{"formula": "YCoRuGe2", "sg": "I-4m2", "case": "(100) surface, 4.0 Å film", "xc": "MACE-MPA-0 (machine-learned potential)", "surface formation energy [J/m2]": 1.51}
{"formula": "Mg2ZnSi", "case": "slab model of the (010) surface, ca. 8 Å thick, in the ordered crystal's own setting, outermost Mg sites occupied by Al", "xc": "BEEF-vdW", "electronic density of states near the Fermi level (within about 0.2 eV) [states/eV per atom]": 0.399}
{"formula": "GaAl2PSb2", "sg": "No. 8", "case": "(010)-oriented surface, 10.5 Å thick layer", "xc": "PBEsol", "electron affinity (EA) [eV]": 4.40}
{"formula": "ordered WS1.75Te0.25", "sg": "No. 6", "case": "phosphorus-for-sulfur substitution (site 7 of 7), 1 in every 28 substituted", "xc": "PET-OMAD-S+D3(BJ) (machine-learned potential)", "energy of substitution [eV]": 1.50}
{"formula": "HfZrBi", "sg": "No. 107", "case": "(100)-oriented surface, 11.2 Å thick layer", "xc": "HSEsol+SOC", "calculated E_gap [eV]": 0.00}
{"formula": "Fe4Pt4Ni5", "sg": "No. 2", "case": "neutral nickel-on-iron antisite, calculated in a cell of 26 atoms", "xc": "HSE06", "electronic density of states near the Fermi level (within about 0.4 eV) [states/eV per atom]": 0.317, "spin polarization around the Fermi energy [%]": -32.93, "total spin moment per cell [μ_B]": 34.83, "max. atomic spin moment ms [μ_B]": 3.572}
{"formula": "YAu5", "sg": "No. 216", "case": "nickel-for-gold substitution (6-fold site), 20% Ni-doped", "xc": "r2SCAN+SOC", "electronic density of states near the Fermi level (within about 0.4 eV) [states/eV per atom]": 0.479}
{"formula": "CsPo", "sg": "P63/mmc", "case": "(11-20) surface, 12.4 Å film", "xc": "PET-MAD-S 1.6 (machine-learned potential)", "surface formation energy [J/m2]": 0.22}
{"formula": "cobalt diselenide (CoSe2)", "sg": "No. 227", "case": "(001)-oriented surface, 4.8 Å thick layer", "xc": "LDA", "remark": "doubtful: it includes the strain energy of another functional's geometry", "surface formation energy [J/m2]": 0.52}
{"formula": "Ba2AuSe", "sg": "No. 63", "case": "(100)-oriented surface, 11.3 Å thick layer", "xc": "HISS", "remark": "doubtful: it includes the strain energy of another functional's geometry", "surface formation energy [J/m2]": 0.58}
{"formula": "rhombohedral chromium(III) chloride", "case": "2D sheet, N = 2 layers", "xc": "GW (G₀W₀@r2SCAN)", "calculated E_gap [eV]": 4.85, "experiment": "CrCl3 (2D monolayer of edge-sharing CrCl6 octahedra, R-3): band gap 2.68 eV (monolayer, film, 4.3 K, scanning tunnelling spectroscopy)"}
{"formula": "ZrSe2Br2", "sg": "No. 12", "case": "sulfur-for-bromine substitution, 1 in every 12 substituted", "xc": "r2SCAN+D3(BJ)", "calculated widest gap in the density of states around EF [eV]": 0.899, "calculated highest occupied to lowest unoccupied eigenvalue gap [eV]": 0.211}
{"formula": "Ta2VO6", "sg": "No. 136", "case": "cobalt-for-vanadium substitution, 1 in every 4 substituted", "xc": "r²SCAN", "remark": "not the ground state", "total spin moment per cell [μ_B]": 11.9}
{"formula": "Sb2SSe2", "sg": "C2/m", "xc": "rMS-RPBEl", "median optical transition energy [eV]": 2.313}
{"formula": "Pt9Zn2Sn", "sg": "No. 123", "case": "neutral missing zinc atom, calculated in a cell of 24 atoms", "xc": "r2SCAN+SOC", "electronic density of states near the Fermi level (within about 0.4 eV) [states/eV per atom]": 0.728}
{"formula": "O1-nickel dioxide", "sg": "No. 164", "case": "bismuth-for-nickel substitution, 1 in every 9 substituted", "xc": "r2SCAN+D3(BJ)", "length of lattice vector a [Å]": 2.851, "c-axis lattice parameter [Å]": 4.406, "mean dopant–neighbour distance over the 6 closest atoms [Å]": 2.094, "per-atom volume change ΔV/V0 [%]": 5.976}
{"formula": "VMo", "sg": "No. 221", "xc": "PET-MAD-S 1.6 (machine-learned potential)", "formation energy from the elements [eV atom⁻¹]": -0.14}
{"formula": "Zr2Al3", "sg": "No. 83", "xc": "PET-OMAD-S (machine-learned potential)", "formation energy from the elements [eV atom⁻¹]": -0.49, "experiment": "Zr2Al3 (orthorhombic Zr2Al3 type (oF40), Fdd2): formation enthalpy -298 kJ/mol (298 K, solution calorimetry in liquid Al)"}
{"formula": "YRhAu2", "sg": "No. 119", "xc": "r²SCAN", "length of lattice vector a [Å]": 4.203, "c-axis lattice parameter [Å]": 8.306}
{"formula": "Na2CN2", "sg": "C2/m", "case": "(100) surface, 9.5 Å film", "xc": "SOGGA", "E_vac − E_VBM [eV]": 4.02}
{"formula": "Se36S17I", "sg": "No. 5", "xc": "HSE06+D3(BJ)", "calculated widest gap in the density of states around EF [eV]": 0.750, "max. atomic spin moment ms [μ_B]": 0.213}
{"formula": "InSbS3", "sg": "No. 12", "xc": "HSE06+D3", "mean atomic volume [Å3/atom]": 24.5}
{"formula": "PuIn3", "sg": "Pm-3m", "xc": "BEEF-vdW", "electronic density of states near the Fermi level (within about 0.4 eV) [states/eV per atom]": 1.515, "max. atomic spin moment ms [μ_B]": 5.489}
{"formula": "Y2CBr2", "sg": "R-3m", "case": "sheet, 3 layers", "xc": "r2SCAN+D3(BJ)-ATM", "average electron effective mass [mₑ]": 0.37}
{"formula": "Mg4PdZn2", "sg": "No. 166", "xc": "PBEsol", "minimum optical phonon frequency ω_min at the Γ point (imaginary modes negative) [cm-1]": 79.62}
{"formula": "Ge11Si", "sg": "No. 146", "case": "neutral missing germanium atom (site 4 of 7), silicon-rich, 48 atoms/cell", "xc": "PBEsol", "E_form [eV]": 2.27}
{"formula": "MoPt2Si2Ge", "sg": "No. 26", "case": "(110)-oriented surface, 9.8 Å thick layer", "xc": "HSE06", "calculated E_gap [eV]": 0.00}
{"formula": "TlO4Br", "sg": "No. 62", "case": "cadmium-for-thallium substitution, 1 in every 4 substituted", "xc": "LDA", "remark": "doubtful", "total spin moment per cell [μ_B]": 0.333, "max. atomic spin moment ms [μ_B]": 0.046}
{"formula": "ErHCl", "sg": "No. 166", "case": "2D sheet, 1 ML", "xc": "HSE06+D3(BJ)", "electronic density of states near the Fermi level (within about 0.2 eV) [states/eV per atom]": 0.140, "spin polarization around the Fermi energy [%]": 24.50, "max. atomic spin moment ms [μ_B]": 2.967}
{"formula": "LiSbS", "sg": "P21/m", "xc": "PBEsol", "bulk elastic modulus [GPa]": 31}
{"formula": "CaTiN2", "sg": "Pmmn", "xc": "r²SCAN", "length of lattice vector a [Å]": 3.634, "cell length b [Å]": 3.904, "c-axis lattice parameter [Å]": 7.530, "experiment": "a = 3.613, b = 3.937, c = 7.542 Å (293 K, diffraction, on the paper's own axes)"}
{"formula": "Mg25Sn2Te27", "sg": "No. 160", "case": "dopants on mutually distant sites", "xc": "LDA", "remark": "doubtful: it includes the strain energy of another functional's geometry", "defect–defect interaction energy (negative if attractive) [eV]": -0.048}